Q: What does HSE06 give for monoclinic LiAlSiTe2Se2 (C2)?
A: The computed band gap is 2.72 eV.

Q: What does r2SCAN+U give for orthorhombic Ti5IrO12 (F222)?
A: The volume is 11.6 Å³ per atom.

Q: What does r2SCAN+rVV10 give for Bi3Fe5O12 garnet?
A: The net magnetic moment is 0.25 μB per atom.

Task: estimate the r2SCAN result for cubic La2Pt2O7 (1 1 1) (Fd-3m) (remark: may be polar).
Answer: surface energy 1.31 J/m²

Q: What does r2SCAN give for monoclinic NaBC7 (Pm)?
A: The mean surface energy of the equilibrium shape is 0.57 J/m², the share of the equilibrium shape on its main form of face is 86 %, the flatness of the equilibrium shape is 11.67, the elongation of the equilibrium shape is 1.15 and the sphericity of the equilibrium shape is 0.39.

Q: What does HSE06 give for tetragonal ordered In0.5Al0.5Te (I4/mcm)?
A: The volume is 30.9 Å³ per atom.

Q: What does r2SCAN+rVV10 give for GeTeO5 (P21/c)?
A: The density-of-states mass of the electrons is 0.28 mₑ, the density-of-states mass of the holes is 9.03 mₑ, the electrons' least distance to the next band, among the states near their edge is 1.49 eV, the electron mass in the lightest direction is 0.27 mₑ, the electron mass in the heaviest direction is 0.32 mₑ and the distance from the electrons' edge to the other spin's is 0.00 eV.

Task: estimate the r2SCAN result for orthorhombic ordered Ni2Sn0.5Ge0.5 (Pmn21) (slab: large) (remark: −0.71 eV on another face).
Answer: adsorption energy of H by r2SCAN -0.34 eV

Experiment gives Si (Fd-3m) a volume of 20.02 Å³/atom (diffraction).
Q: What does RPBE give for hexagonal diamond Si (P63/mmc) (compare: elements)?
A: The volume in RPBE is 20.81 Å³ per atom and the formation energy in RPBE is 0.012 eV per atom.

Q: What does HSE06 give for triclinic Sr7Sn23Sb2O32 (P1)?
A: The computed band gap is 1.32 eV.

Q: What does r2SCAN+rVV10 give for rhombohedral Ge2Sb2Te3 (R-3m)?
A: The volume is 28.2 Å³ per atom.

Q: What does r2SCAN+rVV10 give for CdTe (Pbca)?
A: The net magnetic moment is 0.00 μB per atom.

Task: estimate the r2SCAN+U+rVV10 result for rhombohedral LiVF6 (R3).
Answer: shear modulus 10 GPa and Young's modulus 25 GPa

Q: What does r2SCAN give for tetragonal ScCoGa5 (P4/mmm)?
A: The density is 6.81 g/cm³, the cohesive energy is 3.71 eV/atom and the states at Fermi level is 0.288 per eV per atom.

Task: estimate the HSE06 result for cubic Cd2Sn3O8 (P4332).
Answer: net magnetic moment 0.00 μB per atom

Task: estimate the HSE06 result for monoclinic NiMnF8 (C2/m).
Answer: computed band gap 0.80 eV